Calculated properties

Zr5CuSn3 (space group P63/mcm), uniaxial strain ∥ [11-20]: -3%
functional: DFT (PBEsol)
volume per atom: 20.2 Å³/atom

3R-molybdenum(IV) sulfide, +2.25% [0001]/[11-20] shear strain
functional: SevenNet-l3i5+D3(BJ) (machine-learned potential)
strain energy E_s: 0.359 meV per atom
shearing stress: 0.291 GPa

1T-chromium disulfide
functional: optB88-vdW
lowest optical phonon frequency at Γ (imaginary shown as negative): 185.7 cm-1

ordered SnS0.25Se0.75 (space group Pm)
functional: HSE06@PBE
calculated smallest valence-to-conduction band gap at the same k-point: 1.295 eV
measured: SnS0.25Se0.75 (alloy, Pnma): band gap = 0.94 eV (300 K)

ordered Ge0.25Si0.75O2 (space group P3), (0001) biaxial strain, ε = -0.5%
functional: DFT (r2SCAN)
conduction-band effective mass: 0.60 m_0

ordered Hf0.75Zr0.25O2 (space group Cmmm), under 10 GPa pressure
functional: optB88-vdW
conduction-band effective mass: 0.95 m_0

Mg2In2O5 (space group P63/mmc)
functional: DFT (r2SCAN)
calculated band gap E_g: 2.01 eV

PbSbAsO6 (space group P312), -1% biaxial strain in the (0001) plane
functional: PET-MAD-S 1.6 (machine-learned potential)
strain energy E_s: 2.650 meV per atom
avg. in-plane stress (+ = tension): -3.108 GPa

CuZr (space group Pm-3m), -1.5% biaxial strain in the (111) plane
functional: DFT (PBEsol)
density of states within about 0.2 eV of the Fermi energy: 1.330 states/eV per atom
mean Fermi velocity ⟨v_F⟩: 3.114 10⁵ m/s
strain energy E_s: 4.623 meV per atom
avg. in-plane stress (+ = tension): -2.818 GPa

CoNiAl2 (space group Cmmm), (001) biaxial strain, ε = +1%
functional: WC
density of states within about 0.2 eV of the Fermi energy: 0.588 states/eV per atom

ordered Hf0.5Zr0.5N (space group P4/mmm)
functional: RPBE
volume per atom: 12.1 Å³/atom

Bi2AlFeO6 (space group R3), uniaxial strain ∥ [0001]: +3%
functional: PBE+U
remark: not the ground state
maximum atom-resolved spin moment: 4.107 μB

InBAsSb (space group Pmm2)
functional: PBEsol+D3
calculated band gap E_g: 0.00 eV

Na2HCl (space group R-3m), (0001) biaxial strain, ε = +3%
functional: PBE+D2
volume per atom: 18.3 Å³/atom

K2CdCoF6 (space group C2)
functional: PBE+U
lattice parameter along the a axis: 6.082 Å
b: 6.080 Å
lattice parameter c: 8.630 Å
conventional-cell β: 90.20 degrees

ordered PtGe0.5Si0.5 (space group Cm)
functional: PET-OMat-S (machine-learned potential)
volume per atom: 16.1 Å³/atom

ordered BaHf0.75Zr0.25S3 (space group P-1), uniaxial strain ∥ [001]: -3%
functional: DFT (PBEsol)
calculated band gap E_g: 1.04 eV

cubic CsO4Cl, (111) biaxial strain, ε = +2.4%
functional: SevenNet-l3i5 (machine-learned potential)
volume per atom: 22.5 Å³/atom
measured: unstrained CsO4Cl (F-43m): volume = 21.01 Å³/atom (diffraction)

ordered In0.5Ga0.5N (space group P-4m2)
functional: DFT (PBE)
isotropic shear modulus μ (Hill approximation): 69.56 GPa
aggregate Young's modulus Y (VRH): 179.2 GPa
C11: 253.1 GPa
C12: 53.15 GPa
C13: 113.8 GPa
C33: 200.6 GPa

ordered Ge0.5Sn0.5SSe (space group P3m1)
functional: DFT (r2SCAN)
harmonic mean of the directional hole effective masses: 0.484 m_0

CaMnSe3 (space group I4/m), (110) biaxial strain, ε = -0.75%
functional: DFT (PBE)
remark: not the ground state
lattice parameter along the a axis: 6.306 Å
lattice parameter c: 11.15 Å
calculated density: 4.974 g/cm³
(110) out-of-plane strain: 0.423 %

Pb2ZnSeTe2 (space group P-3m1)
functional: PET-OMat-S (machine-learned potential)
E_f: -0.37 eV/atom

YGa2InN4 (space group P2/m)
functional: DFT (PBE)
harmonic mean of the directional hole effective masses: 0.672 m_0

sphalerite-type cadmium(II) selenide
functional: PET-OMat-S (machine-learned potential)
volume per atom: 29.9 Å³/atom
measured: CdSe (P63mc): volume = 28.05 Å³/atom (diffraction)

L11 PdPt, +3% [11-20]/[0001] shear strain
functional: SevenNet-l3i5 (machine-learned potential)
strain energy E_s: 1.920 meV per atom
shearing stress: 1.321 GPa

HfTi4Fe24 (space group I-43m)
functional: DFT (PBE)
calculated band gap on the k-point mesh, which may exceed the true gap (0 if below 0.1 eV): 0.00 eV

PbCuO2 (space group P4/nmm), (001) biaxial strain, ε = +0.8%
functional: DFT-LDA
calculated band gap E_g: 0.00 eV

CoAg2Cu (space group Pmm2), +3% biaxial strain in the (001) plane
functional: MS2
calculated band gap E_g: 0.00 eV

rock-salt lead(II) telluride
functional: B3LYP
calculated band gap E_g: 1.63 eV
measured: band gap = 0.32 eV (direct)

B3 aluminium antimonide
functional: DFT (PBEsol)
E_f: -0.12 eV/atom
measured: formation enthalpy = -50.2 kJ/mol (cubic, 298 K)

cubic perovskite rubidium magnesium trifluoride (space group Pm-3m)
functional: rSCAN
calculated smallest valence-to-conduction band gap at the same k-point: 8.488 eV

Sn2Re2S7Se (space group P3m1), -1% biaxial strain in the (0001) plane
functional: PBE+D3(BJ)
density of states within about 0.4 eV of the Fermi energy: 0.373 states/eV per atom
strain energy E_s: 3.282 meV per atom
avg. in-plane stress (+ = tension): -2.432 GPa